With GGA-PBE, we obtain for Mn5SiC2 (I4/mcm) an a-axis lattice constant of 5.580 Å and a c-axis length of 9.648 Å. Calculations on Pm (Fm-3m) with GGA-PBE yield an a-axis lattice constant of 5.149 Å, a calculated density of 7.051 g/cc and an average nearest-neighbor distance of 3.641 Å. As measured, Pm (α, dhcp, P63/mmc) has a density of 7.264 g/cm³. With r²SCAN, we obtain for AlScLa2O6 (P4/mmm) (at 4 GPa) an a-axis lattice constant of 3.922 Å, a c-axis length of 7.711 Å, a calculated density of 6.239 g/cc, an average nearest-neighbor distance of 2.062 Å, a shortest Sc nearest-neighbour distance of 1.961 Å and a longest Sc–X distance (X = first-shell neighbor) of 2.053 Å. With GGA-PBEsol, we obtain for Mg4As2Se (P-6m2) an a-axis lattice constant of 4.501 Å, a c-axis length of 10.80 Å, a calculated density of 2.857 g/cc and an average nearest-neighbor distance of 2.540 Å. With GGA-PBEsol, we obtain for NbSi5C6 (P3m1) (-0.8% isotropic strain within the (0001) plane) an a-axis lattice constant of 3.091 Å, a c-axis length of 15.69 Å, a calculated density of 3.905 g/cc, an average nearest-neighbor distance of 1.899 Å, a shortest Si nearest-neighbour distance of 1.882 Å and a longest Si–X distance (X = first-shell neighbor) of 1.919 Å. Calculations on ZrSi3O8 (C2) with GGA-PBEsol yield an a-axis lattice constant of 7.484 Å, a b-axis length of 7.623 Å, a c-axis length of 7.550 Å, a calculated density of 2.340 g/cc, an average nearest-neighbor distance of 1.649 Å and a conventional unit-cell parameter β of 90.05 °. Calculations on Mo2WN3 (P-6m2) with r²SCAN yield an a-axis lattice constant of 2.849 Å, a c-axis length of 17.16 Å, a calculated density of 11.51 g/cc and an average nearest-neighbor distance of 2.169 Å. Calculations on AlB3N4 (Pmm2) with rev-vdW-DF2 yield an a-axis lattice constant of 2.646 Å, a b-axis length of 6.386 Å, a c-axis length of 4.717 Å, a calculated density of 2.405 g/cc and an average nearest-neighbor distance of 1.503 Å. With GGA-PBEsol, we obtain for Ba2HfZrP4 (P4mm) (+2% biaxial strain in the (001) plane) an a-axis lattice constant of 4.959 Å, a c-axis length of 9.223 Å, a calculated density of 4.893 g/cc, an average nearest-neighbor distance of 2.624 Å, a shortest Zr nearest-neighbour distance of 2.398 Å and a longest Zr–X distance (X = first-shell neighbor) of 2.597 Å. With PBE+D3(BJ), we obtain for WSeTe (P63mc) (+0.75% isotropic strain within the (0001) plane) an a-axis lattice constant of 3.413 Å, a c-axis length of 13.20 Å, a calculated density of 9.742 g/cc, an average nearest-neighbor distance of 2.607 Å, a shortest W nearest-neighbour distance of 2.551 Å and a longest W–X distance (X = first-shell neighbor) of 2.720 Å. With GGA-PBE, we obtain for HfMnPt (P-62c) an a-axis lattice constant of 7.136 Å and a c-axis length of 7.086 Å. Calculations on VMoTa2C4 (R-3m) (+0.5% isotropic strain within the (0001) plane) with GGA-PBEsol yield an a-axis lattice constant of 3.100 Å, a c-axis length of 29.75 Å, a calculated density of 11.21 g/cc, an average nearest-neighbor distance of 2.166 Å, a shortest C nearest-neighbour distance of 2.131 Å and a longest C–X distance (X = first-shell neighbor) of 2.206 Å. Calculations on IrMoO5 (Amm2) (+1.5% biaxial strain in the (001) plane) with GGA-PBE yield an a-axis lattice constant of 3.832 Å, a b-axis length of 3.995 Å, a c-axis length of 12.38 Å, a calculated density of 6.449 g/cc, an average nearest-neighbor distance of 1.913 Å and a shortest O nearest-neighbour distance of 1.782 Å. With GGA-PBE, we obtain for delafossite InCuO2 (R-3m) (+1.6% isotropic strain within the (10-10) plane) an a-axis lattice constant of 3.335 Å, a c-axis length of 17.80 Å, a calculated density of 6.018 g/cc, an average nearest-neighbor distance of 1.956 Å, a shortest In nearest-neighbour distance of 2.208 Å and a longest In–X distance (X = first-shell neighbor) of 2.238 Å. In the lab, unstrained InCuO2 (delafossite, R-3m) shows a = 3.292, c = 17.388 Å. With PBE+D3(BJ), we obtain for Zn2AsI (P3m1) an a-axis lattice constant of 4.174 Å, a c-axis length of 7.177 Å, a calculated density of 5.101 g/cc and an average nearest-neighbor distance of 2.486 Å. With GGA-PBE, we obtain for Co3Ca2Si4 (Ibam) an a-axis lattice constant of 9.712 Å, a b-axis length of 11.13 Å and a c-axis length of 5.409 Å. Calculations on SiGe (Pmma) with GGA-PBE yield an a-axis lattice constant of 3.956 Å, a b-axis length of 3.962 Å, a c-axis length of 5.597 Å, a calculated density of 3.812 g/cc, an average nearest-neighbor distance of 2.405 Å and a shortest Si nearest-neighbour distance of 2.385 Å. Calculations on Ge9Si (R3m) (-3.6% isotropic strain within the (0001) plane) with GGA-PBEsol yield an a-axis lattice constant of 3.851 Å, a c-axis length of 49.58 Å, a calculated density of 5.333 g/cc, an average nearest-neighbor distance of 2.388 Å, a shortest Si nearest-neighbour distance of 2.370 Å and a longest Si–X distance (X = first-shell neighbor) of 2.391 Å. With GGA-PBEsol, we obtain for Ga2AsCl (Pmn21) (-2% biaxial strain in the (001) plane) an a-axis lattice constant of 3.866 Å, a b-axis length of 5.594 Å, a c-axis length of 9.420 Å, a calculated density of 4.072 g/cc, an average nearest-neighbor distance of 2.423 Å and a shortest Cl nearest-neighbour distance of 2.506 Å. With r²SCAN, we obtain for B1 LaTe an a-axis lattice constant of 6.491 Å, a calculated density of 6.473 g/cc, an average nearest-neighbor distance of 3.246 Å and a minimum La–neighbor distance d_min of 3.246 Å. When it is measured, a = 6.42 Å (NaCl structure, X-ray powder diffraction) and the density is 6.68 g/cm³ (cubic, theoretical density). Calculations on HgCdSe2 (P3m1) with GGA-PBE yield an a-axis lattice constant of 4.405 Å, a c-axis length of 7.193 Å, a calculated density of 6.468 g/cc, an average nearest-neighbor distance of 2.692 Å, a shortest Cd nearest-neighbour distance of 2.685 Å and a longest Cd–X distance (X = first-shell neighbor) of 2.691 Å. Calculations on Ti2WTa4C7 (Cm) (-0.8% isotropic strain within the (001) plane) with r²SCAN yield an a-axis lattice constant of 13.53 Å, a b-axis length of 3.097 Å, a c-axis length of 7.669 Å, a calculated density of 12.10 g/cc, an average nearest-neighbor distance of 2.163 Å and a shortest Ta nearest-neighbour distance of 2.142 Å. With r²SCAN, we obtain for SnMgGe2N4 (Cm) an a-axis lattice constant of 8.958 Å, a b-axis length of 5.598 Å, a c-axis length of 5.119 Å, a calculated density of 5.318 g/cc, an average nearest-neighbor distance of 1.909 Å and a conventional unit-cell parameter β of 123.1 °. With GGA-PBEsol, we obtain for SnSiO4 (Cmmm) (uniaxial strain ε = +1.6% along [100]) an a-axis lattice constant of 6.376 Å, a b-axis length of 6.443 Å, a c-axis length of 2.934 Å, a calculated density of 5.808 g/cc, an average nearest-neighbor distance of 1.851 Å and a shortest Si nearest-neighbour distance of 1.788 Å. Calculations on Zr2ScKO6 (P4/mmm) with GGA-PBEsol yield an a-axis lattice constant of 4.037 Å, a c-axis length of 8.200 Å, a calculated density of 4.505 g/cc and an average nearest-neighbor distance of 2.178 Å. Calculations on In6SbAs5 (P3m1) (uniaxial strain ε = -2% along [0001]) with r²SCAN yield an a-axis lattice constant of 4.395 Å, a c-axis length of 21.03 Å, a calculated density of 5.596 g/cc, an average nearest-neighbor distance of 2.637 Å, a shortest As nearest-neighbour distance of 2.610 Å and a longest As–X distance (X = first-shell neighbor) of 2.663 Å. With GGA-PBE, we obtain for a sheet of GeS (uniaxial Δa/a_0 = +0.75%, with a the shortest lattice vector) an a-axis lattice constant of 3.665 Å, an average nearest-neighbor distance of 2.420 Å, a thickness between the outermost atoms of 2.559 Å, a shortest S nearest-neighbour distance of 2.420 Å, a longest S–X distance (X = first-shell neighbor) of 2.470 Å and an in-plane lateral strain of -1.123 %. Calculations on Cd4PTe2Br (Pmm2) (uniaxial strain ε = +2.4% along [100]) with GGA-PBE yield an a-axis lattice constant of 4.667 Å, a b-axis length of 9.355 Å, a c-axis length of 6.279 Å, a calculated density of 4.941 g/cc, an average nearest-neighbor distance of 2.663 Å and a shortest Te nearest-neighbour distance of 2.778 Å. With GGA-PBE, we obtain for M'-TaYO4 (P2/c) an a-axis lattice constant of 5.148 Å, a b-axis length of 5.539 Å, a c-axis length of 5.335 Å, a calculated density of 7.334 g/cc, an average nearest-neighbor distance of 1.991 Å and a conventional unit-cell parameter β of 96.46 °. In experiments on TaYO4 (P2/c), a = 5.295, b = 5.46, c = 5.108 Å (M' monoclinic, 300 K, P2/a setting, powder XRD, on the paper's own axes). In experiments on TaYO4 (M' monoclinic, P2/c), the density is 7.55 g/cm³ (lightly doped phosphor). With PBE+D3(BJ), we obtain for ReMoW2S8 (P-6m2) (-2% isotropic strain within the (0001) plane) an a-axis lattice constant of 3.086 Å, a c-axis length of 24.35 Å, a calculated density of 7.495 g/cc, an average nearest-neighbor distance of 2.396 Å, a shortest S nearest-neighbour distance of 2.387 Å and a longest S–X distance (X = first-shell neighbor) of 2.404 Å. Calculations on WNbTe4 (P-6m2) (-1% isotropic strain within the (0001) plane) with rev-vdW-DF2 yield an a-axis lattice constant of 3.565 Å, a c-axis length of 14.00 Å, a calculated density of 8.485 g/cc, an average nearest-neighbor distance of 2.765 Å, a shortest W nearest-neighbour distance of 2.742 Å and a longest W–X distance (X = first-shell neighbor) of 2.742 Å. Calculations on BiSb3SeTe5 (Cm) (+2.4% isotropic strain within the (010) plane) with PBE+D3(BJ) yield an a-axis lattice constant of 20.42 Å, a b-axis length of 4.202 Å, a c-axis length of 7.561 Å, a calculated density of 6.661 g/cc, an average nearest-neighbor distance of 2.987 Å and a shortest Sb nearest-neighbour distance of 2.832 Å.